Calculated properties

## TiHf₃Ge₂ (Fmm2)
hybrid DFT (HSE06) results
volume: 18.6 Å³/atom

## Al2CrN3 (C2/m)
hybrid DFT (HSE06) results
volume: 8.5 Å³/atom

## Sn₂Cd₂HgTe₅ (Imm2)
HISS results
volume: 29.3 Å³/atom

## InScK₂I₄Br₂ (P1̄)
DFT (PBEsol) results
volume: 39.0 Å³/atom

## 1T-HfSe₂, -0.8% uniaxial strain along [1-100]
rev-vdW-DF2 results
volume: 24.8 Å³/atom

## Cu₂NiSi (I4̄m2)
PET-OMat-S (machine-learned potential) results
volume: 11.5 Å³/atom

## Pt₅V (Cmmm)
SevenNet-0 (machine-learned potential) results
volume: 15.3 Å³/atom

## Cd2Zn3S2Se3 (Imm2), -0.75% uniaxial strain along [010]
DFT (PBEsol) results
volume: 23.1 Å³/atom

## SnV₂ (I4/mmm), +2% biaxial strain in the (100) plane
DFT (r2SCAN) results
volume: 16.0 Å³/atom

## H₄NF-III
DFT (PBEsol) results
volume: 5.7 Å³/atom
experiment: H4NF (P63mc): volume 10.17 Å³/atom (diffraction)

## HfTiSe4 (P2/m), at 2 GPa
r2SCAN+D3(BJ)+SOC results
volume: 22.3 Å³/atom

## AlIn₂Sc₃N₆ (P3̄m1)
DFT (r2SCAN) results
volume: 11.3 Å³/atom

## LiNa₂I₃Br₆ (C2/m)
PET-OMat-S (machine-learned potential) results
volume: 37.1 Å³/atom

## CdLiRbSeS (C222₁)
PET-OMAD-S (machine-learned potential) results
volume: 24.9 Å³/atom

## BiHgRb₂ (Cmcm)
SG4 results
volume: 41.0 Å³/atom

## PbIn (P4/mmm)
DFT (r2SCAN) results
volume: 28.9 Å³/atom

## Ga₂AuTi (P4/mmm)
DFT (r2SCAN) results
volume: 15.9 Å³/atom

## IrCdNaH₆ (F4̄3m), at 7.5 GPa
hybrid DFT (HSE06) results
volume: 8.5 Å³/atom

## Ga₃AlIn₂As₆ (P1)
MACE-MPA-0 (machine-learned potential) results
volume: 25.6 Å³/atom

## Ca₂GeAl (Cmcm)
DFT-LDA results
volume: 22.3 Å³/atom

## Ti₂Lu₂O₇ (C2/m), -3% uniaxial strain along [001]
PET-OMat-S (machine-learned potential) results
volume: 14.2 Å³/atom

## AgRbO₂ (Cmcm)
DFT (PBEsol) results
volume: 21.0 Å³/atom

## CdZrSeO6 (P312)
MACE-MPA-0 (machine-learned potential) results
volume: 13.0 Å³/atom

## Sn₂PbCd₃S₆ (Pm)
DFT (PBEsol) results
volume: 22.0 Å³/atom